First-principles data

Crystal & Space group & Case & Functional & Remark & Result & experimental value \\
\hline
PtCu6In & P-6m2 & at 7.5 GPa & DFT-r2SCAN & - & lattice constant a 5.231 Å; lattice constant c 4.243 Å; density 11.41 g/cm³; mean distance to the nearest neighbour 2.549 Å; shortest distance from Cu to its first shell of neighbours 2.491 Å; longest distance from Cu to its first shell of neighbours 2.740 Å & - \\
trigonal Cu4NiCo5 & P3m1 & - & DFT-PBEsol & - & lattice constant a 2.464 Å; lattice constant c 20.46 Å; density 9.377 g/cm³; mean distance to the nearest neighbour 2.448 Å & - \\
PS & C2/c & at 3 GPa & r²SCAN+D3(BJ) & - & lattice constant a 9.231 Å; lattice constant b 8.612 Å; lattice constant c 8.259 Å; density 2.625 g/cm³; mean distance to the nearest neighbour 2.096 Å; mean distance from the P site to its 2 nearest neighbours 2.101 Å & PS (α, C2/c) at ambient pressure: density 2.26 g/cm³ \\
orthorhombic SnLi2Se2Te & Cmc21 & at p = 0.5 GPa & DFT-PBEsol & - & lattice constant a 12.55 Å; lattice constant b 7.301 Å; lattice constant c 7.008 Å; density 4.327 g/cm³; mean distance to the nearest neighbour 2.547 Å; mean distance from the Li site to its 4 nearest neighbours 2.575 Å & - \\
cubic Al2NiPt & Fm-3m & - & DFT-r2SCAN & - & lattice constant a 5.946 Å; density 9.726 g/cm³; mean distance to the nearest neighbour 2.574 Å; shortest distance from Pt to another atom 2.574 Å & - \\
alpha-CF4 & C2/c & biaxially strained by +1.5% in the (001) plane & HSE06+D3 & - & lattice constant a 8.646 Å; lattice constant b 4.368 Å; lattice constant c 8.387 Å; density 2.136 g/cm³; mean distance to the nearest neighbour 1.326 Å; shortest distance from C to its first shell of neighbours 1.325 Å & CF4 (C2/c): a = 8.435, b = 4.32, c = 8.48 Å (diffraction, on the paper's own axes) \\
MnGa2Al6 & P-62m & P-62m order with 0% unlike pairs & DFT-r2SCAN & - & lattice constant a 7.114 Å; lattice constant c 3.159 Å; density 4.273 g/cm³; mean distance to the nearest neighbour 2.529 Å & - \\
monoclinic Al3Pt7 & C2/m & - & DFT-PBEsol & - & lattice constant a 13.77 Å; lattice constant b 4.036 Å; lattice constant c 5.410 Å; density 16.48 g/cm³; mean distance to the nearest neighbour 2.556 Å; β of the conventional cell 104.2 ° & - \\
monoclinic ordered Sn0.5Ge0.5Se0.125S0.125Te0.75 & Pm & biaxially strained by +1% in the (001) plane & DFT-HSE06 & - & lattice constant a 7.417 Å; lattice constant b 4.285 Å; lattice constant c 14.68 Å; density 5.928 g/cm³; mean distance to the nearest neighbour 2.863 Å; shortest distance from Sn to its first shell of neighbours 2.712 Å & - \\
cubic Co7Mn & Fm-3m & at p = 3 GPa & DFT-PBEsol & - & lattice constant a 6.893 Å; density 9.482 g/cm³; mean distance to the nearest neighbour 2.437 Å; shortest distance from Mn to its first shell of neighbours 2.437 Å; longest distance from Mn to its first shell of neighbours 2.437 Å; change in volume -1.379 % & - \\
cubic SnPbO3 & Fd-3m & at p = 2 GPa & DFT-r2SCAN & - & lattice constant a 10.57 Å; density 8.407 g/cm³; mean distance to the nearest neighbour 2.160 Å; shortest distance from O to its first shell of neighbours 2.053 Å; longest distance from O to its first shell of neighbours 2.053 Å; change in volume -1.393 % & SnPbO3 (phase not stated) at ambient pressure: density 8.1 g/cm³; SnPbO3 (Fd-3m) at ambient pressure: a = 10.719 Å (diffraction) \\
BaCaAg2As2 & P-3m1 & - & DFT-HSE06 & - & lattice constant a 4.558 Å; lattice constant c 8.334 Å; density 6.014 g/cm³; mean distance to the nearest neighbour 2.861 Å; shortest distance from As to its first shell of neighbours 2.637 Å; longest distance from As to its first shell of neighbours 2.637 Å & - \\
triclinic C8H6BrN3O2 & P-1 & biaxially strained by +1.2% in the (001) plane & r²SCAN+D3(BJ) & - & lattice constant a 4.749 Å; lattice constant b 9.623 Å; lattice constant c 9.582 Å; density 1.958 g/cm³; mean distance to the nearest neighbour 1.215 Å; shortest distance from Br to its first shell of neighbours 1.895 Å & - \\
monoclinic ordered Hf0.5Zr0.25Ti0.25Se2 & P2 & biaxially strained by +1.6% in the (100) plane & r²SCAN+D3(BJ) & - & lattice constant a 6.097 Å; lattice constant b 7.541 Å; lattice constant c 6.523 Å; density 6.244 g/cm³; mean distance to the nearest neighbour 2.625 Å; shortest distance from Ti to its first shell of neighbours 2.589 Å & - \\
Cs2RbIrO6 & Fm-3m & - & DFT-r2SCAN & - & lattice constant a 9.190 Å; density 5.473 g/cm³; mean distance to the nearest neighbour 2.226 Å & - \\
rhombohedral VNaS2 & R3m & - & DFT-PBEsol & not the ground state & lattice constant a 3.506 Å; lattice constant c 19.88 Å; density 3.250 g/cm³; mean distance to the nearest neighbour 2.520 Å & a = 3.346, c = 21.02 Å (diffraction) \\